| Crystal | Symmetry | System | Functional | Remark | Result | experiment |
|---|---|---|---|---|---|---|
| Cs8O(N3)3(SeO4)F | P1 | (010) surface plane | r²SCAN+rVV10 | perhaps lowered by a distortion | surface formation energy 0.3 J m-2 | - |
| BiPtTiO6 | Pna21 | - | r²SCAN+rVV10 | - | ρ 8.53 g/cm³; E_hull (compound itself excluded from the hull) 86 meV/atom; crystal binding energy relative to isolated atoms 5.12 eV per atom; density of states at the Fermi level 0.43 per eV per atom | - |
| CrFeGe | P4/nmm | spin polarization neglected | r2SCAN | - | calculated band gap 0.0 eV | - |
| Na2CdSiO4 | Pc | - | HSE06 | - | calculated smallest direct gap 4.28 eV; calculated SOC-corrected band gap 4.19 eV | - |
| Rh2OS2 | C2/c | - | r²SCAN+rVV10 | - | formation energy from the elements -0.7 eV per atom | - |
| hexagonal WC | - | - | r2SCAN | - | ρ 15.61 g/cm³; E_hull (compound itself excluded from the hull) -172 meV/atom; crystal binding energy relative to isolated atoms 7.97 eV per atom; density of states at the Fermi level 0.14 per eV per atom | density 15.63 g/cm³ (given as specific gravity), cohesive energy 8.31 eV per atom (hexagonal, atomization energy from thermochemical data at 298 K) |
| LiAlMo4O8 | F-43m | - | HSE06 | - | calculated smallest direct gap 2.76 eV; ρ 6.19 g/cm³; E_hull (compound itself excluded from the hull) 58 meV/atom | - |
| BaZrF6 | Fm-3m | - | r2SCAN | - | ρ 2.89 g/cm³; E_hull (compound itself excluded from the hull) 82 meV/atom; crystal binding energy relative to isolated atoms 5.72 eV per atom | - |
| Au2TaF3 | C2/m | - | r2SCAN | - | ρ 10.94 g/cm³; E_hull (compound itself excluded from the hull) 115 meV/atom; crystal binding energy relative to isolated atoms 4.89 eV per atom; density of states at the Fermi level 0.33 per eV per atom | - |
| ScS2 | C2/m | - | r²SCAN+rVV10 | - | formation energy from the elements -1.8 eV per atom | - |
| CsNdHgTe3 | Cmcm | - | r²SCAN+rVV10 | - | formation energy from the elements -1.2 eV per atom | - |
| Mn4B | Pm-3m | - | r2SCAN | - | calculated band gap 0.0 eV | - |
| Mn2AlC | P63/mmc | - | PBEsol | - | ρ 5.83 g/cm³; E_hull (compound itself excluded from the hull) -5 meV/atom; density of states at the Fermi level 0.68 per eV per atom | - |
| BaSc2O4 | Fd-3m | - | the RPA on the volume (on r²SCAN's orbitals) | - | V0 (RPA) 15.09 Å³/atom | BaSc2O4 (C2/c): volume 14.01 Å³/atom (diffraction) |
| Ta2Zn4N | P63/mmc | - | r2SCAN | - | formation energy from the elements -0.3 eV per atom | - |
| K3Ag3P2 | R-3m | - | r²SCAN+rVV10 | - | bulk modulus B0 31 GPa | - |